First-principles data

hexagonal Hf4AsN2S [#187] was studied in optB88-vdW, where its volume equals 15 Å³ per atom.

trigonal TiSi2C3 [#156] was studied in r2SCAN0, where its calculated band gap equals 2.8 eV.

tetragonal Pb2TiNbO6 [#123] was studied in HISS, where its lowest optical phonon at the zone centre (negative if imaginary) equals -51.19 cm⁻¹.

Within vdW-DF3-opt1, trigonal Sn4TiS4Se6 [#156] ((0001)-plane biaxial strain: +0.75%) is found to have an energy relative to the unstrained cell of 0.981 meV/atom and a mean in-plane stress, positive in tension of 0.942 GPa.

Within PBEsol, monoclinic Ba2BiSbO6 [#12] is found to have a volume of 16 Å³ per atom. In experiments on Ba2BiSbO6 (C2/m), the volume is 15.54 Å³/atom (diffraction).

MgSi4 [I4/m] was studied in r2SCAN, where its density equals 2.905 g/cm³, its mean distance to the nearest neighbour equals 2.625 Å, its lattice constant a equals 6.851 Å, its lattice constant c equals 3.328 Å and its mean distance from the Si site to its 12 nearest neighbours equals 2.825 Å.

rhombohedral MgCaS2 [#166] was studied in MACE-MPA-0 (machine-learned potential), where its volume equals 20 Å³ per atom.

InGaSeTe [P3m1] was studied in HSE06+D3, where its calculated band gap equals 0.9 eV.

tetragonal Sb2O2Se [#139] was studied in HSE06, where its calculated band gap equals 0.6 eV.

Within SCAN+rVV10, delafossite AgAlO2 [#166] is found to have a volume of 11 Å³ per atom. In experiments on AgAlO2 (P63/mmc), the volume is 11.09 Å³/atom (diffraction).

GeBi2Te4 [R3m] was studied in rVV10, where its volume equals 35 Å³ per atom. Measurements on GeBi2Te4 (R-3m) find a volume of 29.61 Å³/atom (diffraction).

Within RPA@r2SCAN, CaPb2F6 [Immm] is found to have a formation energy of -3.0 eV per atom.

Within r2SCAN, ZnAl3 [P-6m2] is found to have a density of states within about 0.2 eV of the Fermi level of 0.389 states/eV per atom, a mean Fermi velocity of 10.70 10⁵ m/s, a Drude plasma energy (mean over directions) of 10.61 eV, a Drude plasma energy (in the basal plane) of 10.61 eV, a Drude plasma energy (along c) of 10.62 eV and a resistivity times mean free path, ρλ (mean over directions) of 6.162 10⁻¹⁶ Ω m².

Within HSE06, CsRbAu2O4 [Amm2] (at 3 GPa) is found to have a volume of 21 Å³ per atom.

rhombohedral CaAg4Au [#160] was studied in r2SCAN, where its density equals 9.324 g/cm³, its mean distance to the nearest neighbour equals 2.906 Å, its lattice constant a equals 5.515 Å, its lattice constant c equals 13.56 Å, its mean distance from Au to its 6 nearest neighbours equals 2.764 Å and its mean distance from Ag to its 6 nearest neighbours equals 2.876 Å.

Within PBEsol, Rb5NaO2Te [P4/mmm] is found to have a shear modulus (Hill average) of 7.29 GPa, a Young's modulus (Hill average) of 19.37 GPa, an elastic constant C11 of 33.00 GPa, an elastic constant C12 of 8.32 GPa, an elastic constant C13 of 14.48 GPa and an elastic constant C33 of 28.87 GPa.